With PBEsol, we obtain for MoNbN2 (space group P-6m2) a volume per atom of 10.1 Å³ per atom. Calculations on Ge2Sn (space group P3m1) (-2.25% biaxial strain in the (0001) plane, other dimensions held) with GFN1-xTB (tight binding) yield a strain energy of 12.46 meV per atom and an average in-plane stress (σxx + σyy)/2 (tensile > 0) of -3.328 GPa. With PET-MAD-S 1.6 (machine-learned potential), we obtain for GaIn4P2As3 (space group R3m) a GH of 29.07 GPa, a polycrystalline Young's modulus (Hill) of 75.21 GPa, an elastic stiffness coefficient c11 of 104.6 GPa, an elastic stiffness coefficient c12 of 41.05 GPa, an elastic stiffness coefficient c13 of 34.36 GPa and an elastic stiffness coefficient c33 of 118.0 GPa. Calculations on WLuAs3 (space group R-3c) with WC yield a calculated band-gap energy of 0.00 eV. Calculations on Hf3CeSi4 (space group Pm) (+1% uniaxial strain along [100], other dimensions held) with r2SCAN yield a strain energy of 1.386 meV per atom and a uniaxial stress (+ tensile, − compressive) of 2.560 GPa. With rVV10, we obtain for Pt3SSe5 (space group P3m1) an electronic density of states near the Fermi level (within about 0.2 eV) of 0.203 states/eV per atom. With PBEsol, we obtain for FeAsS (space group P21/c) (+2% biaxial strain in the (100) plane) a calculated band-gap energy of 0.73 eV. Experimentally, unstrained FeAsS (P21/c) has a band gap of 0.78 eV. Calculations on aluminum (at 3 GPa) with PBE yield a volume per atom of 15.9 Å³ per atom. In the lab, Al (Fm-3m) at ambient pressure shows a volume of 16.60 Å³/atom (diffraction). With PET-MAD-S 1.6 (machine-learned potential), we obtain for SnZn2PCl3 (space group P4/mmm) a softest optical mode frequency at q = 0 (negative if unstable) of -63.99 1/cm. With PBEsol, we obtain for TiPtNi2Si8 (space group Cmmm) a theoretical density of 5.583 g/cm^3, an average nearest-neighbor distance of 2.368 Å, a unit-cell edge length a of 7.296 Å, a b-axis lattice constant of 12.83 Å, a c of 3.718 Å and an average of the 8 shortest interatomic distances from the Pt site of 2.571 Å. With PBE, we obtain for Co2PtPd (space group Cmmm) (+1% uniaxial strain along [001]) a magnetic moment per atom of 1.13 Bohr magnetons per atom. With GW (G0W0 from PBE), we obtain for ordered Sn0.5Si0.5C (space group P6_3mc) (-2.4% biaxial strain in the (0001) plane) a calculated band-gap energy of 1.48 eV. With r2SCAN, we obtain for ReB2-type ruthenium diboride (space group P6_3/mmc) a theoretical density of 7.642 g/cm^3, an average nearest-neighbor distance of 1.962 Å, a unit-cell edge length a of 2.916 Å, a c of 7.240 Å and an average of the 8 shortest interatomic distances from the Ru site of 2.204 Å. In the lab, RuB2 (Pmmn) shows a density of 7.567 g/cm³ (X-ray). Calculations on K2TaNbO6 (space group R3m) with PBE yield a unit-cell edge length a of 5.715 Å, a c of 14.04 Å, a theoretical density of 5.621 g/cm^3, an average nearest-neighbor distance of 2.099 Å, a shortest O nearest-neighbour distance of 1.923 Å and a maximum distance from O to its first-shell neighbors of 2.127 Å. Calculations on gallium nitride (+3% biaxial strain in the (0001) plane) with PBEsol yield a strain energy of 23.77 meV per atom. Calculations on Al2YLaO6 (space group P4/mmm) with SevenNet-l3i5 (machine-learned potential) yield a softest optical mode frequency at q = 0 (negative if unstable) of -162.8 1/cm. With PBEsol, we obtain for InSe (space group I4/mcm) a softest optical mode frequency at q = 0 (negative if unstable) of -35.03 1/cm. Calculations on InGa2Sb3 (space group P3m1) with PBEsol yield an elastic stiffness coefficient c44 of 22.33 GPa, a VRH Poisson's ratio of 0.286, a theoretical Vickers hardness (Hv, empirical model) of 3.586 GPa, a polycrystalline P-wave velocity of 3.759 km/s, a speed of sound (shear waves, polycrystal) of 2.059 km/s and a θD from the mean sound velocity of 218.5 K. With PBE+D3(BJ), we obtain for ordered Hf0.5Ti0.5S2 (space group P2/m) (+0.75% shear strain between [010] and [001]) a softest optical mode frequency at q = 0 (negative if unstable) of -76.67 1/cm. With PBEsol, we obtain for TiZrSr2O6 (space group I4/m) (-0.75% uniaxial strain along [110]) (remark: doubtful) a harmonic average of the effective mass of holes over crystal directions of 2.042 mₑ. Calculations on cobalt(II) oxide (space group R3m) (-1% biaxial strain in the (0001) plane) with rigid-ion Morse (force field) (remark: doubtful) yield a strain energy of 1.652 meV per atom and an average in-plane stress (σxx + σyy)/2 (tensile > 0) of -2.238 GPa. Calculations on TaWCo6 (space group P-6m2) with LDA yield an electronic density of states near the Fermi level (within about 0.2 eV) of 0.928 states/eV per atom, a GH of 157.2 GPa, a polycrystalline Young's modulus (Hill) of 405.7 GPa, an elastic stiffness coefficient c11 of 542.1 GPa, an elastic stiffness coefficient c12 of 228.2 GPa and an elastic stiffness coefficient c13 of 191.5 GPa. Calculations on Ag13Mg3 (space group P4mm) (-3% biaxial strain in the (001) plane) with revPBE+D3(BJ) (remark: doubtful) yield an electronic density of states near the Fermi level (within about 0.4 eV) of 0.245 states/eV per atom. With MACE-MPA-0 (machine-learned potential), we obtain for titanium orthosilicate (space group Cmmm) (+2% uniaxial strain along [001]) a strain energy of 4.767 meV per atom and a uniaxial stress (+ tensile, − compressive) of 8.105 GPa. With LDA, we obtain for ordered AlP0.5As0.5 (space group P3m1) (+1% uniaxial strain along [0001]) (remark: without LO-TO splitting) a maximum zone-center phonon frequency (no LO-TO splitting) of 452 1/cm. Calculations on Ba3AsPO8 (space group R3m) (+4.5% uniaxial strain along [0001], other dimensions held) with GLLB-SC yield an electron band mass of 0.55 mₑ. Calculations on Zn4SSe2Te (space group Pm) with HSE06@PBE yield a calculated direct gap Eg,dir of 1.507 eV. Calculations on a sheet of GeGa2Te4 with PBEsol yield an electron work function of 4.94 eV. Calculations on Zn3InGaO6 (space group R3m) (at 6 GPa) with PET-OMAD-S (machine-learned potential) yield a volume per atom of 11.4 Å³ per atom. Calculations on Rh (space group Fm-3m) with CHGNet 0.3.0 (machine-learned potential) yield a polycrystalline P-wave velocity of 5.008 km/s, a speed of sound (shear waves, polycrystal) of 2.158 km/s and a θD from the mean sound velocity of 299.5 K. As measured, it has a longitudinal speed of sound of 6 km/s, a transverse speed of sound of 3470 m/s and a Debye temperature of 480 K (compiled low-temperature limit). Calculations on ZrTiN2 (space group Cm) with PBEsol yield a volume per atom of 10.7 Å³ per atom. With r²SCAN+rVV10, we obtain for VFeP2S6 (space group C2) (-1% biaxial strain in the (001) plane) a magnetic moment per atom of 0.10 Bohr magnetons per atom.